monoclinic HfNi in #11; r2SCAN (remark: without LO-TO splitting); maximum zone-center phonon frequency (no LO-TO splitting): 228 cm-1
HgGa4P4Se in R3m, -0.75% biaxial strain in the (0001) plane; HSE06 (remark: without LO-TO splitting); maximum zone-center phonon frequency (no LO-TO splitting): 384 cm-1
rhombohedral MgCd₄S₄Se in #160; PET-OMat-S (machine-learned potential); volume: 26.2 Å³ per atom
L10 NiPt in P4/mmm; r2SCAN; E_form: -0.13 eV per atom [measured: Pt0.5Ni0.5 (alloy, Fm-3m): formation enthalpy = -9.264 kJ/mol (298 K, solid solution, from solid Pt and Ni)]
chalcopyrite GaAgS₂ in #122, -1.5% uniaxial strain along [001]; PET-MAD-S 1.6 (machine-learned potential); volume: 21.5 Å³ per atom [measured: unstrained GaAgS2 (I-42d): volume = 21.30 Å³/atom (diffraction)]
tetragonal AlAuS₂ in #84; r²SCAN+D3(BJ); calculated direct band gap: 3.866 eV
orthorhombic InRbBr₃ in #44; optB86b-vdW (remark: doubtful: it includes the strain energy of another functional's geometry); E_form: -1.42 eV per atom
L12 Mn₃Ge; PBEsol; lowest optical-branch frequency at the BZ center (negative for an imaginary mode): 183.2 cm-1
monoclinic Zn₃AuCa₂ in #8; r²SCAN+SOC; E_form: -0.48 eV per atom
orthorhombic SnLi₂K₂Te₄ in #42, +3.6% biaxial strain in the (001) plane; HSE06; calculated Eg: 1.87 eV
tetragonal ordered Ge₀.₂₅Si₀.₇₅ in #115, -1.5% biaxial strain in the (001) plane; optPBE-vdW; E_strained − E_unstrained: 4.877 meV atom⁻¹; mean in-plane stress σ∥ (positive = tensile): -2.456 GPa
tetragonal GaAgSi₅ in #123, on the lattice of AgGaAl5; N12; electronic density of states near the Fermi level (within about 0.2 eV): 0.405 states/eV per atom
monoclinic SnPbO₃ in #12; LDA; calculated direct band gap: 2.274 eV [measured: SnPbO3 (Fd-3m): band gap = 2.8 eV (powder, UV-vis diffuse reflectance)]
monoclinic RuGe₂ in #12, +1% uniaxial strain along [100], other dimensions held; BLYP; calculated Eg: 0.00 eV
tetragonal In₃CuAs₂Se₂ in #115; PET-OMat-S (machine-learned potential); volume: 27.4 Å³ per atom
orthorhombic ZnRb₂O₂ in #72; BEEF-vdW; volume: 20.4 Å³ per atom [measured: ZnRb2O2 (P21/c): volume = 21.15 Å³/atom (diffraction)]
orthorhombic InSc₂LaN₄ in #47; PBEsol; E_form: -1.15 eV per atom
tetragonal SbGaO₂S in #99; vdW-DF2; E_form: -1.29 eV per atom
BaMg2AuAg in Fmm2; HSE06; calculated Eg: 0.00 eV
rhombohedral SnPb₃O₆ in #148, +2% uniaxial strain along [11-20]; RS-DDH; calculated Eg: 1.77 eV
monoclinic RuFe₂Nb₉ in #12, +1% biaxial strain in the (001) plane; PBEsol; electronic density of states near the Fermi level (within about 0.4 eV): 0.809 states/eV per atom; E_strained − E_unstrained: 2.845 meV atom⁻¹; mean in-plane stress σ∥ (positive = tensile): 2.854 GPa
monoclinic ScSeF in #12; SevenNet-l3i5+D3(BJ) (machine-learned potential); volume: 17.8 Å³ per atom
Y2GaSi2 in Immm; r2SCAN; E_form: -0.77 eV per atom
tetragonal PdTa in #129, +3% biaxial strain in the (001) plane; EAM (force field); E_strained − E_unstrained: 9.738 meV atom⁻¹; mean in-plane stress σ∥ (positive = tensile): 3.292 GPa